DFT results

1. ZnCl2 (R-3m): PBE+D3(BJ) volume per atom 21 A^3/atom [experimental value: ZnCl2 (P21/c): volume = 25.10 Å³/atom (diffraction)]
2. Al4N3P (P-43m): r2SCAN+D3(BJ) volume per atom 13 A^3/atom
3. SnInAg6 (Pmm2): DFT-PBE volume per atom 20 A^3/atom
4. Mg4Pb4S7Se (Cm): DFT (LDA) volume per atom 26 A^3/atom
5. BaAl2HfO6 (I-42m): DFT-PBEsol volume per atom 11 A^3/atom
6. CdMgNF (P3m1), (0001)-plane biaxial strain: +1.5%: PET-OMat-S (machine-learned potential) volume per atom 16 A^3/atom
7. TiHfCd2O6 (R3), (0001)-plane biaxial strain: -1%: PET-OMat-S (machine-learned potential) volume per atom 12 A^3/atom
8. zinc-blende HfC: DFT-r2SCAN volume per atom 16 A^3/atom
9. Hf3ZrN2 (Amm2), at 5 GPa: DFT-r2SCAN volume per atom 15 A^3/atom
10. NiTiGeSi (Pmn2_1): SevenNet-0 (machine-learned potential) volume per atom 14 A^3/atom
11. CoMnSr2O6 (P4/mmm), uniaxial [110] strain of -3%: SevenNet-l3i5 (machine-learned potential) volume per atom 12 A^3/atom
12. GeSi3O8 (Pmmm): SevenNet-l3i5 (machine-learned potential) volume per atom 8 A^3/atom
13. MoWN2 (P-3m1), (0001)-plane biaxial strain: +2.4%: PBE+rVV10L volume per atom 10 A^3/atom
14. WMo3N2 (Imm2): DFT-PBE volume per atom 12 A^3/atom
15. Mo2WGeSi5 (Cm), uniaxial [010] strain of -3.6%: MACE-MPA-0 (machine-learned potential) volume per atom 14 A^3/atom
16. Al4Ni (R-3m): DFT-PBE volume per atom 15 A^3/atom
17. SnO (Fm-3m): DFT (LDA) volume per atom 16 A^3/atom [experimental value: SnO (P4/nmm): volume = 17.48 Å³/atom (diffraction)]
18. In (I-43d): rSCAN volume per atom 27 A^3/atom [experimental value: In (I4/mmm): volume = 26.02 Å³/atom (diffraction)]
19. ReO3-type WO3, (001)-plane biaxial strain: +3%: PET-OMat-S (machine-learned potential) volume per atom 15 A^3/atom [experimental value: unstrained WO3 (P21/c): volume = 13.22 Å³/atom (diffraction)]
20. ZnCdO2 (R3m): PET-OMAD-S (machine-learned potential) volume per atom 14 A^3/atom
21. Zn3MgO4 (Cm): DFT-PBE volume per atom 12 A^3/atom
22. Cd2ZnSeTe2 (Imm2), +3% biaxial strain in the (100) plane: Stillinger-Weber (force field) volume per atom 31 A^3/atom
23. GaIn2P2Sb (Imm2): DFT (LDA) volume per atom 26 A^3/atom
24. Ni (Fm-3m): vdW-DF-cx volume per atom 10 A^3/atom [experimental value: volume = 10.94 Å³/atom (diffraction)]
25. Al3Ga4P7 (R3m): GFN1-xTB (tight binding) volume per atom 22 A^3/atom
26. Hf3SSe5 (R3): PET-OMat-S+D3(BJ) (machine-learned potential) volume per atom 24 A^3/atom
27. Cr2GdKO6 (P4/mmm), (001)-plane biaxial strain: -1.5%: DFT-PBE volume per atom 11 A^3/atom
28. ScGeSbTe4 (F222), ordered F222 structure: DFT-PBEsol volume per atom 29 A^3/atom
29. GeSn3O8 (Immm): WC volume per atom 12 A^3/atom
30. zinc-blende CuBr: PET-OMAD-S (machine-learned potential) volume per atom 22 A^3/atom [experimental value: volume = 23.09 Å³/atom (diffraction)]
31. BP (P6_3/mmc): DFT (LDA) volume per atom 15 A^3/atom [experimental value: BP (F-43m): volume = 11.68 Å³/atom (diffraction)]
32. HfTiO4 (Pmmm), -1% biaxial strain in the (001) plane: DFT-r2SCAN volume per atom 11 A^3/atom